Simulation summary

Calculations on C49 zirconium disilicide with WC yield a V/N of 16.5 Å³/atom. As measured, it has a volume of 16.79 Å³/atom (diffraction).

With DFT (LDA), we obtain for titanium phosphide (TiP) (space group Fm-3m) a V/N of 14.6 Å³/atom.

With DFT-r2SCAN, we obtain for Ti2CSi MAX phase (biaxially strained by +1% in the (0001) plane) a V/N of 13.0 Å³/atom.

With BLYP, we obtain for Tl2PdF6 (space group Fm-3m) a V/N of 19.6 Å³/atom.